Simulation summary

According to DFT-PBE, ScTaO4 in Cmmm has a calculated minimum direct band gap of 2.558 eV.

At the B3LYP level, orthorhombic CdHg₂Se₃ in Imm2 shows a calculated minimum direct band gap of 0.351 eV.

At the mBJ level, rhombohedral NiHfO₃ in R3c (on the lattice of NiTiO3) shows a calculated minimum direct band gap of 4.960 eV.

According to HSE06@PBE, hexagonal Mo₂SSe₃ in P6̄m2 (+0.75% biaxial strain in the (0001) plane) has a calculated minimum direct band gap of 1.410 eV.

According to GLLB-SC, Sn2SSe3 in P-3m1 (-0.5% biaxial strain in the (0001) plane) has a calculated minimum direct band gap of 1.685 eV.

According to DFT-r2SCAN, rhombohedral LaAlO3 in R-3c has a calculated minimum direct band gap of 4.459 eV. Experimentally, it has a band gap of 5.6 eV (single crystal, optical measurement).

At the HSE06@PBE level, monoclinic W₃MoSe₄Te₄ in Cm (-0.8% biaxial strain in the (100) plane) shows a calculated minimum direct band gap of 1.319 eV.

At the DFT (LDA) level, 8H-ZnS (-1% biaxial strain in the (0001) plane) shows a calculated minimum direct band gap of 2.416 eV. In experiments on unstrained ZnS (8H, P63mc), the band gap is 3.83 eV.

According to PBE+D3(BJ), a sheet of Bi3Sb3SeS2Te6 (-0.8% biaxial strain in its plane) has a calculated minimum direct band gap of 1.045 eV.

At the GW (G0W0@PBE) level, Hg3S2Te in C2 (+1.2% biaxial strain in the (100) plane) shows a calculated minimum direct band gap of 1.195 eV.

According to HSE06@PBE, tetragonal Ca₂AlTaO₆ in I4/m (at 12 GPa) has a calculated minimum direct band gap of 6.195 eV.

At the r²SCAN+D4+SOC level, orthorhombic AgThCuS₃ in Cmcm shows a calculated minimum direct band gap of 2.071 eV.